Calculated properties

## MgNbPt₂ in P4/mmm
r2SCAN results
volume: 15.8 Å³/atom

## LuTaSe₄ in P2/c, -1% [010] uniaxial strain
PBEsol results
lowest optical phonon at the zone centre (negative if imaginary): 39.45 cm⁻¹

## Pb₅SSe₃Te in R3m
GW (G₀W₀@r2SCAN) results
calculated band gap: 0.80 eV

## beta-BeO, -2% (110) biaxial strain
CAM-B3LYP results
calculated smallest direct gap: 12.89 eV
experiment: unstrained BeO (wurtzite, P63mc): band gap = 10.6 eV

## P in P2/m, -0.5% [010] uniaxial strain
r2SCAN+D3(BJ) results
lattice constant a: 4.502 Å
lattice constant b: 3.271 Å
lattice constant c: 5.567 Å
density: 2.586 g/cm³
mean distance to the nearest neighbour: 2.203 Å
shortest distance from P to its first shell of neighbours: 2.203 Å
experiment: unstrained P (white (cubic), I-43m): density = 1.82 g/cm³

## YNbO₄ in P2/c
r2SCAN+D3(BJ) results
mean electron effective mass: 1.98 m_e

## EuMgZnAl in F-43m, at 1.5 GPa
r2SCAN results
density of states within about 0.2 eV of the Fermi level: 0.574 states/eV per atom
mean Fermi velocity: 4.670 10⁵ m/s
spin polarisation near the Fermi level: 46.41 %
largest spin moment on one atom: 6.766 μB

## CdB2ZrS3O3 in P1
PBEsol results
formation energy: -1.62 eV/atom

## S in Cmcm
HSE06+D3 results
calculated smallest direct gap: 2.054 eV

## Sn₂STe₃ in Cm
SCAN+rVV10 results
volume: 36.1 Å³/atom

## SbAsN₆ in R3
PET-OMAD-S (machine-learned potential) results
volume: 11.7 Å³/atom

## LiZrPtIn in F4̄3m
DD-PBE0 results
calculated smallest direct gap: 1.838 eV

## Mo₃Cr in Immm, +1% (001) biaxial strain
PBEsol results
calculated band gap: 0.00 eV

## SnSi₂O₆ in C2
r2SCAN results
calculated band gap: 4.09 eV

## MgHg₄STe₄ in I4̄m2, at 6 GPa
r2SCAN results
volume: 29.7 Å³/atom

## Cs₃ClBr₂ in P3̄m1
WC results
remark: doubtful
hole mass (harmonic mean over directions): 1.942 m_e